{"formula": "cassiterite (tin(IV) oxide)", "case": "(100) plane strained biaxially by -1%", "xc": "r²SCAN", "theoretical smallest direct gap [eV]": 1.854, "observed": "unstrained SnO2 (rutile, P42/mnm): band gap 3.8 eV (powder, UV-vis-NIR diffuse reflectance)"}
{"formula": "Ti2Sn2O7", "sg": "C2/m", "xc": "r²SCAN", "mean electron mass [electron masses]": 0.27}
{"formula": "dilithium peroxide", "sg": "C2/m", "case": "pressurized to 3 GPa", "xc": "PBEsol", "remark": "without LO-TO splitting", "top optical phonon [cm⁻¹]": 895, "observed": "LiO (P63/mmc) at ambient pressure: highest zone-centre phonon 788 cm⁻¹ (powder, Raman)"}
{"formula": "zinc(II) sulfide", "sg": "P3m1", "xc": "HSE06", "remark": "without LO-TO splitting", "top optical phonon [cm⁻¹]": 343, "observed": "ZnS (F-43m): highest zone-centre phonon 276.9 cm⁻¹ (inelastic neutron scattering at room temperature)"}